Formula  Space group  expt.  Theory  Remark  Result
Ga5N3P2  R3m  -  GGA-PBEsol  -  lowest optical phonon at the zone centre (negative if imaginary) 60.44 cm⁻¹
disilver trioxide  Fdd2  a = 10.49, b = 12.869, c = 3.664 Å (diffraction, on the paper's own axes), density 7.084 g/cm³  HSE  -  lattice constant a 10.43 Å; lattice constant b 12.74 Å; lattice constant c 3.818 Å; density 6.901 g/cm³; mean distance to the nearest neighbour 1.958 Å; shortest distance from Ag to its first shell of neighbours 1.935 Å
CsK2BiF6  R3  -  rMS-RPBEl  -  calculated band gap 5.23 eV
Pt2SSe  P-4m2  -  PET-OMAD-S (machine-learned potential)  -  shear modulus (Hill average) 23.53 GPa; Young's modulus (Hill average) 66.09 GPa; elastic constant C11 160.5 GPa; elastic constant C12 49.47 GPa; elastic constant C13 110.1 GPa; elastic constant C33 262.8 GPa
TaCuAl  Imma  -  GGA-PBEsol  -  lowest optical phonon at the zone centre (negative if imaginary) 113.3 cm⁻¹; electron-phonon coupling constant λ 0.251; electrons' mean free path at 300 K 6.815 nm
NiPd2Cu3P6  R-3  -  GGA-PBEsol  -  energy of formation -0.16 eV/atom
YScP2  R-3m  -  rSCAN  -  calculated band gap 0.00 eV
Na2LiOCl  P4/mmm  -  GGA-PBEsol  -  lowest optical phonon at the zone centre (negative if imaginary) 96.89 cm⁻¹; mean electronic relative permittivity 2.918; long-wavelength refractive index (mean over directions) 1.708; birefringence (extraordinary less ordinary index) -0.033
In4C2SSe  I-4  -  PBE0  -  calculated smallest direct gap 1.869 eV
Rb2SF4Cl2  I4/m  -  PBEsol+D3(BJ)  doubtful  mean electron mass 1.83 m_e
WTaNb2C2  P3m1  -  PET-OMAD-S (machine-learned potential)  -  bulk modulus 226 GPa
ordered Mg0.25Zn0.75S0.5Se0.5  P3m1  -  AM05+U  -  volume 21.5 Å³/atom